According to r2SCAN, against HSE06's band edges, a H<sub>i</sub> center in Mg<sub>31</sub>Zn<sub>8</sub>RuO<sub>40</sub> in P4/m, #83 has a donor energy level below the bottom of the conduction band of 0.97 eV, an acceptor energy level E<sub>A</sub> measured from the top of the valence band of 1.47 eV, a distance of the deepest charge transition level from the closer band edge of 0.97 eV and a formation energy of H_i⁺ at the VBM of 2.08 eV.
Experiment gives BaCaGa4O8 (Imm2) a volume of 14.01 Å³/atom (293 K, diffraction). According to r2SCAN meta-GGA, BaCaGa<sub>4</sub>O<sub>8</sub> in Imm2, #44 has a V/N of 14 A^3/atom.